Calculated properties

formula & space group & system & experiment & method & remark & result \\
\hline
SnGe3SSe3 & Pmm2 & - & - & DFT (LDA) & - & volume 22.0 Å³/atom \\
Sc2V & P-6m2 & - & - & DFT-PBEsol & - & density 4.082 g/cm³; mean distance to the nearest neighbour 2.808 Å; lattice constant a 4.699 Å; lattice constant c 2.997 Å; mean distance from the Sc site to its first shell of neighbours 3.036 Å \\
Y3In5N8 & Cmm2 & -1.2% equibiaxial strain in (001) & - & rVV10 & - & calculated band gap 1.30 eV \\
Ge5SnN8 & Pm & -0.5% equibiaxial strain in (100) & - & PET-OMat-S (machine-learned potential) & - & energy relative to the unstrained cell 0.572 meV/atom; mean in-plane stress, positive in tension -1.390 GPa \\
Pb2HfSnO6 & Pmm2 & - & - & TPSS & - & mean electron effective mass 0.42 m_e \\
LuAlO3 & C2/m & under 2 GPa pressure & - & DFT-PBE & doubtful & hole mass (harmonic mean over directions) 1.226 m_e \\
ZrTaSi & Ima2 & - & - & DFT-r2SCAN & - & density 9.475 g/cm³; mean distance to the nearest neighbour 2.670 Å; lattice constant a 5.176 Å; lattice constant b 6.379 Å; lattice constant c 6.374 Å; mean distance from the Zr site to its 15 nearest neighbours 3.111 Å \\
Mg2GeSiN4 & P2_1 & - & - & DFT-PBEsol & - & volume 11.2 Å³/atom \\
Al3GaN4 & Pm-3m & under biaxial strain of +2.25% in the (001) plane, other dimensions fixed & - & DFT-PBEsol & - & mean distance to the nearest neighbour 2.047 Å; shortest distance from N to its first shell of neighbours 2.047 Å; longest distance from N to its first shell of neighbours 2.094 Å \\
rocksalt NaF & - & +2% equibiaxial strain in (001) & unstrained NaF (Fm-3m): band gap = 11.5 eV & GW (G0W0 from PBE) & - & calculated band gap 10.66 eV \\
Cd3ZnS4 & Pm & +1% equibiaxial strain in (001) & - & Stillinger-Weber (force field) & - & volume 23.8 Å³/atom \\
Co3ZnN & Pm-3m & spins antiparallel between neighbouring (111) planes & - & DFT-PBE & - & volume 10.3 Å³/atom \\
HfTa5N6 & P-6m2 & - & - & DFT-PBE & - & density 14.83 g/cm³; mean distance to the nearest neighbour 2.215 Å; lattice constant a 2.993 Å; lattice constant c 16.85 Å; mean distance from the Ta site to its 6 nearest neighbours 2.219 Å \\
Tl6AsSbO6 & Cm & under 3 GPa pressure & - & HSE06@PBE & - & calculated band gap 1.87 eV \\
CuNiAsO4 & P2_1/c & - & - & DFT-r2SCAN & - & net magnetic moment 0.29 μB/atom \\
Li2TaNbO6 & C2 & +3% uniaxial strain along [001] & - & PET-MAD-S 1.6 (machine-learned potential) & - & energy relative to the unstrained cell 3.381 meV/atom; uniaxial stress, positive in tension 2.957 GPa \\
SnPtS2Se2 & - & ultrathin sheet & - & DFT-HSE06 & - & ionization energy 6.01 eV \\
fergusonite YNbO4 & C2/c & - & - & DFT-PBEsol & - & shortest distance from O to its first shell of neighbours 1.855 Å; longest distance from O to its first shell of neighbours 1.928 Å \\
Ru4GeSi3 & R3 & - & - & vdW-DF-cx & - & calculated band gap 0.17 eV \\
Y3InGaN5 & R3m & - & - & DFT (LDA) & - & density 6.859 g/cm³; mean distance to the nearest neighbour 2.313 Å; lattice constant a 3.340 Å; lattice constant c 39.20 Å; mean distance from the Y site to its 6 nearest neighbours 2.361 Å \\
Cs2MoNaF6 & Fm-3m & - & - & DFT-PBE & doubtful & hole mass (harmonic mean over directions) 9.180 m_e \\
W7Mo & P-4m2 & uniaxial strain ε = +3% along [110] & - & DFT-r2SCAN & - & lattice constant a 5.100 Å; lattice constant c 5.027 Å; density 17.58 g/cm³; mean distance to the nearest neighbour 2.601 Å; shortest distance from W to its first shell of neighbours 2.513 Å; longest distance from W to its first shell of neighbours 3.160 Å \\
wurtzite AlN & - & +1.5% equibiaxial strain in (0001) & - & DFT-PBE & - & energy relative to the unstrained cell 6.349 meV/atom; mean in-plane stress, positive in tension 6.332 GPa \\
FeBi2Se4 & - & ultrathin sheet, in-plane εxx = εyy = +6% & - & DFT (LDA) & - & work function 5.42 eV \\
Sb2Se2Te & R-3m & under biaxial strain of +3% in the (0001) plane, other dimensions fixed & - & PET-OMAD-S+D3(BJ) (machine-learned potential) & - & lowest optical phonon at the zone centre (negative if imaginary) 55.15 cm⁻¹ \\
PbZnO2 & P4/nmm & - & - & rev-vdW-DF2 & - & calculated smallest direct gap 1.890 eV \\
Mg4HfTiO8 & C2/m & - & - & r2SCAN+rVV10 & doubtful & hole mass (harmonic mean over directions) 1.829 m_e \\
Sn2ZrS5Se & P3m1 & in the unit cell of Sn2PtS5Se & - & GLLB-SC & - & hole mass (harmonic mean over directions) 4.729 m_e \\
InGa2Al2As5 & Cm & - & - & DFT-PBE & - & formation energy -0.37 eV/atom \\
KSrNbTaO6 & F-43m & - & - & MACE-MPA-0 (machine-learned potential) & - & volume 13.4 Å³/atom \\
Si2CO6 & C2 & uniaxial strain ε = -2.4% along [010] & - & DFT-PBE & - & hole mass (harmonic mean over directions) 2.949 m_e \\
Sn2GeSe3 & P-3m1 & -3% equibiaxial strain in (10-10) & - & DFT-PBE & - & energy relative to the unstrained cell 14.91 meV/atom; mean in-plane stress, positive in tension -3.117 GPa \\